DFT results

GGA-PBEsol run on Ti2SnO6 (space group C2), +1% (001) biaxial strain finished: mean atomic volume = 19 Å3/atom
GGA-PBE run on La2PtZnGe2 (space group P-6m2) finished: mean atomic volume = 24 Å3/atom
GGA-PBEsol run on WMoN2 (space group P63/mmc), -1.5% (0001) biaxial strain finished: mean atomic volume = 10 Å3/atom
PET-OMat-S (machine-learned potential) run on Fe9NiPtPd (space group Pm) finished: mean atomic volume = 13 Å3/atom
GGA-PBEsol run on In10SbP3As6 (space group P1) finished: mean atomic volume = 28 Å3/atom
DFT-LDA run on Ga2NP (space group Amm2) finished: mean atomic volume = 17 Å3/atom
GGA-PBE run on CdZn5S6 (space group P3m1) finished: mean atomic volume = 21 Å3/atom
GGA-PBEsol run on stannite-type Cu2ZnSnSe4 finished: mean atomic volume = 23 Å3/atom [experiment: volume = 22.93 Å³/atom (diffraction)]
GGA-PBE run on Pb2SnHfO6 (space group R3m), uniaxial strain ε = -4.5% along [11-20] finished: mean atomic volume = 14 Å3/atom
r²SCAN run on IrMoO5 (space group Pmma) finished: mean atomic volume = 12 Å3/atom
rev-vdW-DF2 run on P2O3 (space group Fd-3m) finished: mean atomic volume = 17 Å3/atom [experiment: P2O3 (P21/m): volume = 16.60 Å³/atom (diffraction)]
PET-OMAD-S (machine-learned potential) run on Na3As-type Na3Sb finished: mean atomic volume = 29 Å3/atom [experiment: volume = 29.48 Å³/atom (diffraction)]
PET-OMat-S+D3(BJ) (machine-learned potential) run on CdZnTe2 (space group P-4m2) finished: mean atomic volume = 31 Å3/atom
GGA-PBE run on BaSrTi2O6 (space group Amm2), +1.5% uniaxial strain along [010] finished: mean atomic volume = 13 Å3/atom
PET-OMAD-S+D3(BJ) (machine-learned potential) run on PbSiP2 (space group R3m), at 2 GPa finished: mean atomic volume = 23 Å3/atom
r2SCAN+rVV10 run on 1T-HfS2 (space group P-3m1) finished: mean atomic volume = 22 Å3/atom
PET-MAD-S 1.6 (machine-learned potential) run on SrCuSb (space group P63/mmc), +1% (0001) biaxial strain finished: mean atomic volume = 26 Å3/atom
DFT-LDA run on InGaPAs (space group Pmm2), +1.5% biaxial strain in the (001) plane finished: mean atomic volume = 24 Å3/atom
GGA-PBEsol run on BaPbN2C2S2Cl2 (space group Pm), uniaxial strain ε = -0.8% along [010] finished: mean atomic volume = 21 Å3/atom
PET-OMAD-S (machine-learned potential) run on MgZnO2 (space group I41/amd) finished: mean atomic volume = 10 Å3/atom
GGA-PBEsol run on NaVPO5 (space group C2/c), FM state finished: mean atomic volume = 11 Å3/atom [experiment: NaVPO5 (P21/c): volume = 11.10 Å³/atom (293 K, diffraction)]
DFT-LDA run on AgAl (space group P-6m2), -1.6% biaxial strain in the (0001) plane finished: mean atomic volume = 15 Å3/atom [experiment: unstrained AgAl (R-3m): volume = 17.18 Å³/atom (diffraction)]
PET-OMat-S (machine-learned potential) run on Ta5Ge3 (space group I4/mcm), uniaxial strain ε = +0.5% along [110] finished: mean atomic volume = 17 Å3/atom
PET-OMat-S (machine-learned potential) run on Ga2AsP (space group Cm), uniaxial strain ε = -2% along [001] finished: mean atomic volume = 22 Å3/atom
optB88-vdW run on Ni3Ag3Sn2 (space group Pmm2) finished: mean atomic volume = 16 Å3/atom
GGA-PBE run on La3Ni2CuZn12 (space group P-62m) finished: mean atomic volume = 18 Å3/atom
GGA-PBE run on TaNbCN (space group Pmm2) finished: mean atomic volume = 11 Å3/atom
SevenNet-0 (machine-learned potential) run on CdHfO3 (space group Cm) finished: mean atomic volume = 13 Å3/atom
GGA-PBE run on KO3Cl (space group R3m) finished: mean atomic volume = 18 Å3/atom [experiment: KO3Cl (P21/m): volume = 17.05 Å³/atom (diffraction)]
PET-OMat-S (machine-learned potential) run on Sc2O3 (space group R-3c) finished: mean atomic volume = 12 Å3/atom [experiment: Sc2O3 (Ia-3): volume = 11.96 Å³/atom (diffraction)]
GGA-PBEsol run on Ga4PAs3 (space group Pc), +1% biaxial strain in the (010) plane finished: mean atomic volume = 22 Å3/atom
r²SCAN run on rubidium-intercalated graphite (RbC8), uniaxial strain ε = -1.2% along [010] finished: mean atomic volume = 13 Å3/atom